Calculated properties

According to PBE+U, orthorhombic Ca1 In1 Ni1 O4 in P212121, No. 19 has a lattice parameter along the a axis of 5.886 angstrom, a b lattice parameter of 6.576 angstrom and a lattice constant c of 9.842 angstrom.
Experimentally, C6 Cl2 N4 S2 (P21/c) at ambient pressure has a volume of 15.53 Å³/atom (293 K, diffraction). According to rVV10, monoclinic C6 Cl2 N4 S2 in P21/c, No. 14 (P = 4 GPa) has a volume of 13 Å³ per atom.
At the r2SCAN+D3(BJ) level, orthorhombic Nb2 O8 Ti1 W1 in Cmmm, No. 65 shows a volume of 11 Å³ per atom.
According to DFT (PBEsol), rhombohedral Ag2 Sm1 Zn1 in R-3m, No. 166 has a volume of 21 Å³ per atom.
According to revTPSS, Ba2CoPtN in P4/mmm (remark: not the ground state; doubtful: it includes the strain energy of another functional's geometry) has an E_f of -0.4 eV/atom.
According to HSE12s, tetragonal Al9 Nb4 Ni1 Ru2 in P4mm, No. 99 has a volume of 15 Å³ per atom.
At the PBEsol+DMFT level, FeTlO3 in R-3 (+2.25% shear strain between [1-100] and [11-20]) shows a highest long-lived on-site d-electron moment in the paramagnetic (PM) phase of 2.824 μ_B and a largest unscreened (instantaneous) d-shell local moment of 3.094 μ_B.
At the vdW-DF3-opt2 level, monoclinic Re1 S6 V2 in Cm, No. 8 (lattice fixed to that of Ta2ReS6) shows a near-Fermi-level density of states (DOS, window half-width ≈ 0.2 eV) of 0.454 states/eV per atom.
Measurements on Ca1 N6 (Fddd) find a formation enthalpy of 46.15 kJ/mol (thermochemical measurement). At the PBEsol+D3 level, monoclinic Ca1 N6 in P21/m, No. 11 shows an E_f of -0.4 eV/atom.
At the DFT (r2SCAN) level, tetragonal Fe1 Pt6 W1 in P4/mmm, No. 123 shows an E_f of -0.3 eV/atom.
At the PET-OMAD-S (machine-learned potential) level, tetragonal Au2 Bi1 P1 in I-42d, No. 122 shows an E_f of 0.1 eV/atom.
At the DFT (r2SCAN) level, PtCoO2 delafossite (ε_[0001] = +3%, uniaxial) (remark: doubtful) shows a ⟨vF⟩ of 4.975 10⁵ m/s.